DFT results

| formula | space group | system | functional | remark | result | lab value |
|---|---|---|---|---|---|---|
| Pt | P6₃/mmc, #194 | - | HSE | - | calculated band gap 0.00 eV | Pt (phase not stated): band gap = 0 eV (a metal, no gap) |
| Cl1 K2 O1 Rb1 | P4/mbm, #127 | - | MACE-MPA-0+D3(BJ) (machine-learned potential) | - | E_form -1.59 eV atom⁻¹ | - |
| Au1 Bi2 Ni1 | P3̄m1, #164 | V_Bi⁰, 36-atom cell, from the pure elements | GGA-PBEsol | doubtful | energy of formation 1.67 eV | - |
| La2 Li1 O6 Ru1 | P2₁/c, #14 | Oᵢ⁰, 40-atom cell, from the pure elements | r²SCAN | not the ground state | energy of formation 1.65 eV | - |
| Al2Ga3P5 | Imm2 | - | r²SCAN | - | directionally averaged hole effective mass (harmonic mean) 0.280 m_e | - |
| Co4 Cu1 Ni2 | P3m1, #156 | - | PBEsol+DMFT | - | largest screened d-shell local moment in the paramagnetic phase 0.944 Bohr magnetons; maximum short-time (τ = 0) d-shell moment 1.647 Bohr magnetons | - |
| α-V₂O₅ | - | Bi_V, 1 in 8 | AM05 | doubtful: it includes the strain energy of another functional's geometry | substitution energy 6.59 eV | - |
| ordered InP₀.₅As₀.₅ | Cc, #9 | As_P⁰ (site 2 of 2), 32-atom cell, from the pure elements | r²SCAN | - | energy of formation -0.02 eV | - |
| ordered Zr₂ZnIn₀.₇₅Ga₀.₂₅ | Immm, #71 | - | r²SCAN | doubtful: it includes the strain energy of another functional's geometry | E_form -0.36 eV atom⁻¹ | - |
| Ca1 Cl2 Cs2 I2(100) | I4/mmm, #139 | 13.5 Å film | PBEsol+D3(BJ) | - | surface formation energy 0.39 J/m2 | - |
| Mn1 S4 Ti1 V1(010) | Cm, #8 | 6.5 Å film | r²SCAN | doubtful | surface formation energy 0.63 J/m2 | - |
| Sr3Pd2Ge4 | C2/m | (110) surface, 7.8 Å film | GGA-PBEsol | - | surface formation energy 0.96 J/m2 | - |
| Al1 Rh2 Ta1 | I4/mmm, #139 | V_Al⁰, 32-atom cell | r²SCAN | - | density of states within about 0.4 eV of the Fermi energy 0.367 states/eV per atom | - |
| In1 Ni2 Zr2 | Cmmm, #65 | - | PET-OMat-S (machine-learned potential) | - | mean atomic volume 17.8 Å³ per atom | - |
| Ag1 Cl1 Co1 Cs2 I5 | Cm, #8 | - | DFT-LDA | doubtful: it includes the strain energy of another functional's geometry | E_form -1.01 eV atom⁻¹ | - |
| As1 Cl1 Te1 | P6₃mc, #186 | free-standing 2D crystal, 2 layers | r2SCAN+rVV10 | - | electron effective mass m* 0.20 m_e | - |
| ordered Hf₀.₅Zr₀.₅Sn₃S₈ | Cm, #8 | - | HSE06+D3(BJ) | doubtful: it includes the strain energy of another functional's geometry | ΔE_mix vs. P3m1 ZrSn₃S₈ and P3m1 HfSn₃S₈ 0.036 meV/atom | - |
| chalcopyrite CuAlS2 | I-42d | Ir substituting for Al, 1 in 8 | r2SCAN0 | doubtful: the run may have ended in a false, metastable or unconverged electronic or spin state | calculated widest DOS gap near the Fermi level E_F 0.976 eV; calculated E_LUMO − E_HOMO 0.000 eV | undoped CuAlS2 (I-42d): band gap = 3.5 eV (optical absorption and thermoreflectance) |
| Os1 P12 Ru2 | P1, #1 | - | HSE | - | calculated band gap 1.99 eV | - |
| Ag1 K2 Se4 V1(100) | Fddd, #70 | 5.9 Å film | GGA-PBEsol | - | ionization energy 3.93 eV | - |
| Ir2 Si2 Y1 | P4/nmm, #129 | - | r²SCAN | - | density of states within about 0.4 eV of the Fermi energy 0.441 states/eV per atom | - |
| Hf6ZrNbN8 | P3m1 | - | OFR2 | - | density of states within about 0.4 eV of the Fermi energy 0.261 states/eV per atom | - |
| Mg1 Sn5(101̄0) | P6̄2m, #189 | 4.9 Å film | HSE | - | work function φ 4.26 eV | - |
| Ca1 Co1 Ge2 Mn1(100) | I4̄m2, #119 | 5.9 Å film | HSE | - | net magnetization 1.03 Bohr magnetons per atom | - |